Calculated properties

formula	space group	system	functional	remark	calculated bandgap energy [eV]	observed
Zr2CuSn	P4/mmm, No. 123	-	PBEsol	-	0.00	-
CdB2SiO6	R-3, No. 148	-	r2SCAN	-	4.95	-
YScO2	R-3m, No. 166	-	HSE06	-	0.00	-
aluminum antimonide	F-43m, No. 216	(110) in-plane biaxial strain of +2.4%, no out-of-plane cell relaxation	N12-SX	-	1.70	unstrained AlSb (F-43m): band gap = 1.63 eV (300 K)
Ga2Se2Te	I41md, No. 109	biaxially strained by -4.5% in the (110) plane	r2SCAN	-	1.86	-
ordered Ba0.875Sr0.125O	P-6m2, No. 187	-	DD-PBE0	-	4.32	-
ScS	P-6m2	on the lattice of ScSe	HSE12+SOC	-	0.00	unstrained ScS (Fm-3m): band gap = 0 eV (a metal, no gap)
orthorhombic magnesium silicon nitride	-	+1.2% [100] uniaxial strain	PBEsol	-	3.97	unstrained MgSiN2 (Pna21): band gap = 5.6 eV (X-ray emission and absorption)
MgInAlO4	R3m	+2% uniaxial strain along [0001], other dimensions held	r2SCAN50	-	7.54	-
NiPd3In2	P-3m1, No. 164	at the lattice parameters of NiCu3In2	HISS	-	0.00	-
ordered Sn0.125Ge0.875	P3m1, No. 156	-	HISS+SOC	doubtful: so small a gap may close between the k-points	0.07	Sn0.125Ge0.875 (alloy, Fd-3m): band gap = 0.44 eV (film, 295 K, micro-photoluminescence peak of the direct band-edge emission)
NaTe	Pbam, No. 55	-	HSE06	-	0.74	-